Computed values

| Crystal | Space group | Case | observed | Theory | Remark | Atomic volume [Å³ per atom] |
|---|---|---|---|---|---|---|
| Ti3TaNi2 | Fmm2 | - | - | DFT-PBEsol | - | 14.5 |
| Na2CdSiSe4 | I-42m | - | - | r²SCAN+D3(BJ) | - | 23.2 |
| Pd2Zn3 | No. 166 | - | - | r²SCAN+D3(BJ) | - | 13.7 |
| ordered Ga0.6Al0.4P0.2As0.8 | No. 160 | uniaxial strain ε = -0.8% along [11-20] | - | PET-OMat-S+D3(BJ) (machine-learned potential) | - | 22.2 |
| ThSe2Cl2 | C2/m | -3% biaxial strain in the (001) plane | - | HSE06+D3(BJ) | - | 27.0 |
| Co2GeS4 | No. 121 | - | - | r²SCAN0 | doubtful: it relaxed to a cell whose proportions differ from the given one's by over 8% | 21.3 |
| MgSnO3 | No. 155 | - | - | DFT-r2SCAN | - | 11.2 |
| MnPtF6 | No. 148 | uniaxial strain ε = +2% along [11-20] | unstrained MnPtF6 (R-3): volume = 13.30 Å³/atom (diffraction) | PET-OMat-S (machine-learned potential) | - | 14.6 |
| BaRuRhP2 | I-4m2 | - | - | DFT-PBEsol | - | 19.3 |
| BeHgCdTe3 | No. 44 | - | - | revPBE0 | - | 31.1 |
| RbLi2Bi | No. 166 | - | - | PBEsol+D3(BJ) | - | 28.3 |
| NaErO2 | No. 141 | - | NaErO2 (C2/c): volume = 13.45 Å³/atom (diffraction) | DFT-r2SCAN | - | 13.3 |
| ordered In0.5Al0.5P0.75As0.25 | No. 115 | uniaxial strain ε = +3% along [110] | - | PBEsol+D3(BJ) | - | 23.0 |
| Ba2CaTe3 | No. 164 | - | - | DFT-PBEsol | - | 38.0 |
| AlCu | No. 8 | - | AlCu (C2/m): volume = 14.03 Å³/atom (diffraction) | WC | - | 13.2 |
| VNi5 | No. 65 | - | - | DFT-HSE06 | - | 10.7 |